formula & symmetry & system & experimental value & method & mean atomic volume [Å3/atom] \\
\hline
LaTaO$_{4}$ & I4$_{1}$/a & - & LaTaO4 (Cmc21): volume 13.72 Å³/atom (diffraction) & r2SCAN+D3(BJ)-ATM & 14.0 \\
MgCd4Hg3Te8 & P3m1 & - & - & r2SCAN+D3(BJ) & 34.6 \\
ScAlN2 & P3m1 & +1% biaxial strain in the (11-20) plane & - & OFR2 & 12.5 \\
W$_{2}$Nb & Cmmm & - & - & PET-OMat-S (machine-learned potential) & 16.8 \\
NbPd$_{4}$ & I4/m & - & - & r2SCAN-L & 15.5 \\
Cd$_{2}$InPN$_{4}$ & Pmn2$_{1}$ & - & - & PET-OMat-S (machine-learned potential) & 13.9 \\
ordered Ga$_{0.4}$Al$_{0.6}$Bi & I$\bar{4}$m2 & - & - & r2SCAN+SOC & 32.4 \\
Ag$_{2}$W$_{3}$Mo$_{3}$O$_{16}$ & C2 & - & - & DFT (PBEsol) & 11.5 \\
CaPd$_{2}$As$_{3}$P & Imm2 & - & - & hybrid DFT (HSE06) & 21.6 \\
Sr$_{2}$GeSiN$_{4}$ & I$\bar{4}$ & - & - & DFT (r2SCAN) & 13.7 \\
Pb$_{3}$SeTe$_{2}$ & Immm & under biaxial strain of -1% in the (001) plane & - & hybrid DFT (HSE06) & 32.4 \\
NbNi$_{2}$In & Fm$\bar{3}$m & - & - & DFT (r2SCAN) & 14.5 \\
YPt & P6$_{3}$/mmc & - & - & MACE-MPA-0 (machine-learned potential) & 24.1 \\
ferroelectric NaNO$_{2}$ & - & - & volume 13.83 Å³/atom (diffraction) & DFT (LDA) & 12.0 \\
LaIrCoO$_{6}$ & P312 & - & - & hybrid DFT (HSE06) & 12.7 \\
LiTiRuBi & F$\bar{4}$3m & - & - & PET-OMat-S+D3(BJ) (machine-learned potential) & 15.7 \\